Calculations on MgZn4Se2Te3 (space group R3m) with rev-vdW-DF2 (remark: doubtful: the result may owe much to the strain of another method's geometry) yield a calculated lowest direct band-gap energy E_dir of 0.603 eV. With r²SCAN, we obtain for Al3PAs2 (space group No. 44) (+1.5% biaxial strain parallel to (001)) (remark: without LO-TO splitting) a highest-frequency Γ mode without LO–TO splitting of 415 1/cm. Calculations on delafossite copper aluminum oxide (space group No. 166) (-2% axial strain in the [0001] direction) with rigid-ion Morse (force field) yield an E_strained − E_unstrained of 10.04 meV/atom and an applied uniaxial stress (σ > 0 for tension) of -16.71 GPa. Calculations on Nd2AuZnSi2 (space group No. 187) (P = 6 GPa) with GGA-PBEsol yield a spin polarization ratio near the Fermi energy of 92.46 % and a max. atomic spin moment ms of 3.264 Bohr magnetons. With GGA-PBEsol, we obtain for PrOF (space group No. 129) (remark: without LO-TO splitting) a highest-frequency Γ mode without LO–TO splitting of 444 1/cm. With PET-MAD-S 1.6 (machine-learned potential), we obtain for BaGa3Si (space group No. 107) a bulk modulus K of 53 GPa. Calculations on tetragonal barium titanate ((110) plane strained biaxially by -2.4%, remaining dimensions unchanged) with SOGGA (remark: without LO-TO splitting) yield a highest-frequency Γ mode without LO–TO splitting of 514 1/cm. Experiment gives unstrained BaTiO3 (tetragonal perovskite, P4mm) a highest zone-centre phonon of 520 cm⁻¹ (powder, 300 K, Raman spectroscopy). Calculations on Mg3ZnTi2O8 (space group No. 166) with DD-RSH-CAM+SOC yield a calculated E_gap of 7.59 eV. With PET-OMat-S (machine-learned potential), we obtain for Sn3Ge2Si7 (space group No. 8) a Debye temperature from elastic constants of 352.0 K. Calculations on cubic perovskite lanthanum ferrite with r²SCAN yield a min. optical phonon freq. at Γ (imag. as negative) of 76.37 1/cm. Calculations on MgLaSn2 (space group No. 123) with MACE-MPA-0 (machine-learned potential) yield a bulk modulus K of 47 GPa. Calculations on PbCaO2 (space group No. 62) (P = 8 GPa) with GGA-PBEsol yield a volume per atom of 15.1 Å³ per atom. With BEEF-vdW, we obtain for ordered Ta1.5Nb2.5Pt (space group No. 38) an E_f of -0.21 eV per atom. With rSCAN, we obtain for CrB-type YGe (space group Cmcm) a volume per atom of 22.7 Å³ per atom. With GGA-PBEsol, we obtain for CoIrAg (space group I4mm) (on the lattice of CoNiAg) a min. optical phonon freq. at Γ (imag. as negative) of 133.3 1/cm. With HSE12s, we obtain for Hf2InN (space group No. 166) a volume per atom of 16.8 Å³ per atom. Calculations on K2BaTa2O7 (space group No. 139) (P = 4 GPa) with TPSSh yield a calculated lowest direct band-gap energy E_dir of 3.377 eV. Calculations on NaY2AgSe4 (space group No. 10) (P = 1 GPa) with r²SCAN yield a min. optical phonon freq. at Γ (imag. as negative) of 32.20 1/cm, a relative permittivity εr (electronic contribution, averaged over directions) of 6.569 and a n_avg (long-wavelength limit, mean over directions) of 2.563. Calculations on Hf2PtSe2S2Te2 (space group Cm) with HSE06+D3(BJ) yield a calculated E_gap of 0.59 eV. With LDA, we obtain for Cu2GaBS4 (space group I-4) an E_f of -0.60 eV per atom. With r²SCAN, we obtain for Ti3RhCo2 (space group No. 123) (remark: doubtful) a volume per atom of 13.8 Å³ per atom. Calculations on Ba2MgIn3 (space group No. 8) (P = 2 GPa) with r²SCAN+D3(BJ)-ATM yield a DOS near EF (about ±0.2 eV) of 0.489 states/eV per atom. Calculations on Pt2AuAl (space group No. 123) with HSE yield a bulk modulus K of 213 GPa. Calculations on ceria (CeO2) (-0.8% biaxial strain parallel to (001)) with PET-OMat-S (machine-learned potential) yield an E_strained − E_unstrained of 2.099 meV/atom and a direction-averaged in-plane stress σip (positive for tension) of -3.091 GPa.